PBE+D3(BJ) run on SbNbAs2I2 [P-6m2] finished: atomic volume = 28.0 Å^3/atom
PBE run on Co3Pd2BiAs [Fd-3m, #227] finished: atomic volume = 15.4 Å^3/atom
PBEsol run on Mg2CdHg3O6 [R3, #146], -1% biaxial strain in the (0001) plane finished: atomic volume = 14.9 Å^3/atom
PBE run on rock-salt YS [Fm-3m] finished: atomic volume = 21.1 Å^3/atom; vs expt.: volume = 20.65 Å³/atom (diffraction)
PET-OMAD-S (machine-learned potential) run on CdGeN2 [R3m, #160] finished: atomic volume = 13.4 Å^3/atom
PBEsol run on MnIrGa2 [P4/mmm] finished: atomic volume = 13.4 Å^3/atom
PET-OMat-S (machine-learned potential) run on Cs2InScBrCl5 [I4mm, #107] finished: atomic volume = 35.6 Å^3/atom
PET-MAD-S 1.6 (machine-learned potential) run on B2 RuAl [Pm-3m, #221], -1.6% uniaxial strain along [001] finished: atomic volume = 13.2 Å^3/atom; vs expt.: unstrained RuAl (Pm-3m): volume = 13.39 Å³/atom (diffraction)
r2SCAN run on K3InCl6 [Fm-3m, #225], at 1.5 GPa finished: atomic volume = 29.9 Å^3/atom; vs expt.: K3InCl6 (P21/c) at ambient pressure: volume = 27.65 Å³/atom (295 K, diffraction)
LDA run on MgCdSe2 [P3m1, #156] finished: atomic volume = 26.4 Å^3/atom
PBE run on Ba2ZrSnO6 [P4/mmm, #123] finished: atomic volume = 14.9 Å^3/atom
PET-OMat-S (machine-learned potential) run on InAu3O2 [Pmma, #51] finished: atomic volume = 19.9 Å^3/atom
SevenNet-l3i5 (machine-learned potential) run on delta-Al3Ni2 [P-3m1] finished: atomic volume = 13.8 Å^3/atom
r2SCAN run on CSi5 [P-6m2, #187], +1% biaxial strain in the (0001) plane finished: atomic volume = 17.0 Å^3/atom
PBE run on InP, +1% biaxial strain in the (001) plane finished: atomic volume = 26.7 Å^3/atom; vs expt.: unstrained InP (F-43m): volume = 25.41 Å³/atom (diffraction)
PBEsol run on GaAlN2 [Cm, #8] finished: atomic volume = 10.9 Å^3/atom
MACE-MPA-0 (machine-learned potential) run on Fe4CoPtNi2 [P4/mmm, #123] finished: atomic volume = 12.5 Å^3/atom
PBEsol run on Ta2CrAg2 [Fmmm, #69], at 7.5 GPa finished: atomic volume = 15.9 Å^3/atom
PBE run on HfZr3O8 [R-3m] finished: atomic volume = 11.1 Å^3/atom
LDA run on wurtzite MgTe [P63mc, #186], +2.4% biaxial strain in the (11-20) plane finished: atomic volume = 33.9 Å^3/atom; vs expt.: unstrained MgTe (P63mc): volume = 33.00 Å³/atom (diffraction)
SevenNet-l3i5 (machine-learned potential) run on NaLaTa2O6 [P4/mmm] finished: atomic volume = 13.2 Å^3/atom
r2SCAN run on MoTiAgAl6 [P2], at 7.5 GPa finished: atomic volume = 15.0 Å^3/atom
PBEsol run on K3ZnCl5 [I4/mcm, #140] finished: atomic volume = 27.1 Å^3/atom
PET-OMat-S (machine-learned potential) run on PtNiSi2 [Pm, #6] finished: atomic volume = 13.8 Å^3/atom
MACE-MPA-0 (machine-learned potential) run on Ti3NbSi2Ge2 [Pmmm, #47], at 4 GPa finished: atomic volume = 15.3 Å^3/atom
PBEsol run on cubic BAs finished: atomic volume = 13.5 Å^3/atom; vs expt.: volume = 13.63 Å³/atom (diffraction)
PBE run on BaSrIrO4 [I4mm], -3% uniaxial strain along [100] finished: atomic volume = 15.0 Å^3/atom
SCAN run on LiPtGa2 [Fm-3m] finished: atomic volume = 13.7 Å^3/atom; vs expt.: volume = 13.87 Å³/atom (diffraction)
PET-OMat-S (machine-learned potential) run on ScLuAl2O6 [P-3m1, #164] finished: atomic volume = 11.0 Å^3/atom
PBEsol run on BaAl4 [I4/mmm] finished: atomic volume = 23.1 Å^3/atom
GFN1-xTB (tight binding) run on NaCl-type AgCl, -1.5% biaxial strain in the (110) plane finished: atomic volume = 21.5 Å^3/atom; vs expt.: unstrained AgCl (Fm-3m): volume = 21.33 Å³/atom (diffraction)
PBE run on Ge2Si5C5 [Cm, #8], at 4 GPa (remark: doubtful: the cells may differ in a second way, such as a distortion that only some of them made, so their differences needn't come from the stated change) finished: atomic volume = 12.9 Å^3/atom